First-principles data

1. Na2ReI4Br2, sheet: PBEsol electron affinity (EA) 5.15 eV
2. ordered LaNI$_{0.5}$Br$_{0.5}$, nanosheet: optB86b-vdW (remark: doubtful) electron affinity (EA) 4.61 eV
3. (11$\bar{2}$0) PbCdSSe surface (space group #160), thickness t = 4.1 Å: PBEsol electron affinity (EA) 3.35 eV
4. 2H-WTe$_2$, nanosheet, 2 ML: HSE06@PBE electron affinity (EA) 3.30 eV
5. (11$\bar{2}$0) ordered CaCl$_{1.5}$Br$_{0.5}$ surface (space group #187), thickness t = 4.7 Å: revPBE+D3(BJ) electron affinity (EA) 1.87 eV
6. (10$\bar{1}$0) MgCaS$_2$ surface (space group #166), thickness t = 5.6 Å: LDA electron affinity (EA) 2.42 eV
7. (11$\bar{2}$0) ordered CdS$_{0.6}$Se$_{0.2}$Te$_{0.2}$ surface (space group #160), thickness t = 4.2 Å: PBEsol electron affinity (EA) 3.74 eV
8. tetragonal SnO, nanosheet, 1L: LDA electron affinity (EA) 2.78 eV [experiment: SnO (P4/nmm): electron affinity 3.8 eV (printed film about 4 nm thick, UPS)]
9. (11$\bar{2}$0) TaLi$_2$SbO$_6$ surface (space group #148), thickness t = 7.8 Å: PBE electron affinity (EA) 5.03 eV
10. (0001) alpha-quartz GeO$_2$ surface, thickness t = 5.7 Å: LDA electron affinity (EA) 6.44 eV
11. (110) sphalerite ZnSe surface, thickness t = 7.9 Å: revPBE electron affinity (EA) 3.36 eV [experiment: electron affinity 4.12 eV ((110) face, photoemission ionisation energy minus band gap)]
12. (11$\bar{2}$0) InAlO$_3$ surface (space group #161), thickness t = 10.3 Å: PBEsol electron affinity (EA) 4.82 eV